Simulation summary

When AgAlSSe (Cc) is calculated with mBJ, the theoretical lowest direct band-gap energy E_dir is 2.622 eV.
We ran LAK on beta-zinc pyrophosphate and found that its theoretical lowest direct band-gap energy E_dir is 4.887 eV.
When BiSbO4 (Cmmm) (+0.8% uniaxial strain along [001]) is calculated with RPBE+D3, the theoretical lowest direct band-gap energy E_dir is 1.817 eV.
We ran HSE06@PBE on SnWO5 (Pm) and found that its theoretical lowest direct band-gap energy E_dir is 2.909 eV.
When a nanosheet of SnMgO2 (strained +1% along both in-plane axes) is calculated with HSE06@PBE, the theoretical lowest direct band-gap energy E_dir is 3.272 eV.
When Sn3N4 (I-43d) is calculated with HSE06@PBE, the theoretical lowest direct band-gap energy E_dir is 1.042 eV. Experimentally, Sn3N4 (γ, spinel, Fd-3m) has a band gap of 1.55 eV.
When YAl2N3 (Immm) (in the unit cell of YSc2N3) is calculated with hybrid DFT (HSE06), the theoretical lowest direct band-gap energy E_dir is 2.214 eV.
When ZrO2 (P42/nmc) is calculated with GW (G0W0@PBE), the theoretical lowest direct band-gap energy E_dir is 5.631 eV. In experiments on ZrO2 (tetragonal, P42/nmc), the smallest direct gap is 5.87 eV (film, nanostructure, 5 nm layers in Al2O3 nanolaminate, Al2O3 absorption subtracted, optical transmission and reflection).
We ran PBEsol+D3(BJ) on CuGaS2 (I-42d) (on the lattice of CuGaSe2) and found that its theoretical lowest direct band-gap energy E_dir is 0.279 eV. When unstrained CuGaS2 (I-42d) is measured, the band gap is 2.53 eV.
When a nanosheet of ordered W0.5Mo0.5S2 (+3% in-plane uniaxial strain perpendicular to the shortest lattice vector, other dimensions fixed) is calculated with TPSS, the theoretical lowest direct band-gap energy E_dir is 1.674 eV.
When ordered Cd0.25Zn0.75S (P3m1) is calculated with HSE06@PBE, the theoretical lowest direct band-gap energy E_dir is 2.698 eV. Measurements on Cd0.25Zn0.75S (alloy, P63mc) find a band gap of 3.2 eV (film, optical absorption).
We ran GW (G0W0@PBE) on AlB2N3 (Cm) and found that its theoretical lowest direct band-gap energy E_dir is 4.980 eV.
We ran WC on Ba2ZrPbO6 (P4/mmm) and found that its theoretical lowest direct band-gap energy E_dir is 1.424 eV.
When ordered LiCd0.5Zn0.5P (R3m) (uniaxial [1-100] strain of -4.5%, laterally clamped) is calculated with PBE+D3, the theoretical lowest direct band-gap energy E_dir is 0.865 eV.
When SnSiO4 (P-421m) (on the lattice of SnGeO4) is calculated with DFT (PBEsol), the theoretical lowest direct band-gap energy E_dir is 0.776 eV.
When TiZr3O8 (Pmmm) is calculated with DFT (PBE), the theoretical lowest direct band-gap energy E_dir is 1.754 eV.